formula & space group & system & functional & calculated smallest direct gap [eV] & expt. \\
\hline
B1 NaCl & - & (110) face, 6.0 Å film & PBE+D3 & 4.011 & bulk NaCl (Fm-3m): band gap = 8.5 eV \\
orthorhombic GeSiO$_4$ & Pmn2$_1$, No. 31 & (100) face, 6.9 Å film & DFT (PBEsol) & 1.272 & - \\
α-GeSe & - & - & HSE03 & 1.291 & smallest direct gap = 1.15 eV (single crystal, room-temperature absorption) \\
beta-Si$_3$N$_4$ & - & (0001) face, 7.3 Å film & WC & 1.864 & bulk Si3N4 (γ, spinel, Fd-3m): band gap = 5.05 eV (direct) \\